Simulation summary

Compound, Space group, System, Theory, Remark, Result, measured
CoCuAl2, P4/mmm, -, SevenNet-l3i5 (machine-learned potential), doubtful: it relaxed to a cell whose proportions differ from the given one's by over 8%, heat of formation -0.47 eV/atom, -
β-MoGe2, I4/mmm, -, DFT-LDA, -, "near-Fermi-level density of states (DOS, window half-width ≈ 0.2 eV) 0.278 states/eV per atom; Fermi velocity averaged over the Fermi surface 3.926 10⁵ m/s", -
Sc3InBN5, I4mm, -, PET-OMAD-S (machine-learned potential), -, softest optical mode frequency at q = 0 (negative if unstable) -598.0 cm⁻¹, -
BaCaTi2O6, Cmcm, -, rigid-ion Morse (force field), doubtful; without LO-TO splitting, highest-frequency Γ mode without LO–TO splitting 854 cm⁻¹, -
HfSn2GeO8, Cm, -, DFT (PBE), -, average electron effective mass 0.32 m_0, -
ThZn2, P6/mmm, [1-100]–[11-20] shear strain: +1.2%, r2SCAN meta-GGA, -, softest optical mode frequency at q = 0 (negative if unstable) 111.4 cm⁻¹, -
Mn3InC, Pm-3m, no spin, PW91, -, "near-Fermi-level density of states (DOS, window half-width ≈ 0.4 eV) 1.646 states/eV per atom", -
boron nitride (BN), -, 2D sheet, r2SCAN meta-GGA, -, softest optical mode frequency at q = 0 (negative if unstable) 828.8 cm⁻¹, -
hexagonal lanthana, -, [1-100]–[11-20] shear strain: +6.75%, WC, -, strain energy 10.75 meV per atom; τ_shear 3.152 GPa, -
ScIrSi3, I4mm, -, DFT (PBE), -, heat of formation -0.59 eV/atom, -
W3Mo2C5, Cm, "(100) biaxial strain, ε = +1.5%", DFT (PBEsol), -, "near-Fermi-level density of states (DOS, window half-width ≈ 0.2 eV) 0.178 states/eV per atom; strain energy 11.49 meV per atom; average in-plane stress (σ_xx + σ_yy)/2 (tensile > 0) 11.99 GPa", -
Cd3Be3SSe5, P3m1, -, DFT (PBEsol), -, θ_D from the mean sound velocity 257.9 K, -
HfSSe, P3m1, -, DFT-LDA, -, calculated VBM–CBM gap 0.31 eV, -
InGa3P3As, Cm, "-3% equibiaxial strain in (001), other strain components zero", DFT (PBEsol), -, average nearest-neighbour interatomic distance 2.336 Å; minimum distance from Ga to its nearest neighbors 2.296 Å; d_max from Ga to its first coordination shell 2.427 Å, -
Pb2SbBr, P3m1, "(0001) biaxial strain, ε = +0.75%", PBE0@PBE, -, "calculated direct gap E_g,dir 1.311 eV", -
Pt8GeSi7, Pm, +3% biaxial strain in the (100) plane, DFT (PBEsol), -, cell volume per atom 15.5 Å³ per atom, -
1T-tin disulfide, -, [11-20]–[1-100] shear strain: +4.5%, r2SCAN+D3(BJ), -, strain energy 7.281 meV per atom; τ_shear 2.265 GPa, -
NbSi6C7, R3m, "(0001) biaxial strain, ε = +2%", r2SCAN meta-GGA, -, lattice parameter a 3.176 Å; unit-cell edge length c 54.18 Å; ρ 3.637 g/cc; average nearest-neighbour interatomic distance 1.910 Å; minimum distance from Si to its nearest neighbors 1.885 Å; d_max from Si to its first coordination shell 1.931 Å, -
Cd2ZnTe3, Cmc2_1, "(010) biaxial strain, ε = +1%", DFT (PBEsol), -, d_max from Zn to its first coordination shell 2.674 Å; ε_⊥ (normal to the (010) plane) -0.934 %, -
aluminum arsenide (AlAs), -, uniaxially strained by +0.75% along [111], DFT (PBE), -, cell volume per atom 23.7 Å³ per atom, unstrained AlAs (F-43m): volume = 22.67 Å³/atom (diffraction)
W2S3Te, -, 2D sheet, DFT (PBE), doubtful, ionization potential 4.87 eV, -
Ge4SSe2Te, Pm, uniaxially strained by -1% along [010], DFT-LDA, -, reciprocal of the direction-averaged inverse hole effective mass 0.579 m_0, -
VSnSe4, -, "2D sheet, uniaxial strain of -1% parallel to the shortest primitive vector", DFT-LDA, -, "near-Fermi-level density of states (DOS, window half-width ≈ 0.2 eV) 0.381 states/eV per atom", -
MnP-type tungsten phosphide, -, pressure: 6 GPa, DFT (PBE), -, "near-Fermi-level density of states (DOS, window half-width ≈ 0.2 eV) 0.402 states/eV per atom", -
Ti2SiGe, Pmma, "(100) biaxial strain, ε = +3%", DFT (PBEsol), -, d_max from Ge to its first coordination shell 2.598 Å; ε_⊥ (normal to the (100) plane) -2.895 %, -
In3La, Pm-3m, -, r2SCAN meta-GGA, -, "near-Fermi-level density of states (DOS, window half-width ≈ 0.2 eV) 0.515 states/eV per atom; modulus of rigidity (Hill average) 31.08 GPa; isotropic Young's modulus in the Voigt–Reuss–Hill (VRH) scheme 78.41 GPa; elastic stiffness coefficient c11 93.02 GPa; elastic stiffness coefficient c12 36.35 GPa; elastic stiffness coefficient c13 35.37 GPa", -
Ti3W2Cu5, P3m1, at 10 GPa, DFT (PBEsol), -, cell volume per atom 13.2 Å³ per atom, -
Ga2SeS, P-6m2, P-6m2 order with 33% unlike pairs, PET-OMAD-S+D3(BJ) (machine-learned potential), -, cell volume per atom 21.4 Å³ per atom, -
InBSF4, F-43m, -, DFT-LDA, doubtful, "near-Fermi-level density of states (DOS, window half-width ≈ 0.2 eV) 0.082 states/eV per atom", -
Ta2NbPO10, Pmm2, -, DFT (PBEsol), -, cell volume per atom 11.4 Å³ per atom, -
TaNbVN3, P3m1, -, r2SCAN meta-GGA, -, "near-Fermi-level density of states (DOS, window half-width ≈ 0.2 eV) 0.086 states/eV per atom", -
GeBi2Ga2Te7, P3m1, at 3 GPa, DFT-LDA, "doubtful: the average over energy may be far from the value at the Fermi level itself, and can even change the other way", "near-Fermi-level density of states (DOS, window half-width ≈ 0.4 eV) 0.347 states/eV per atom", -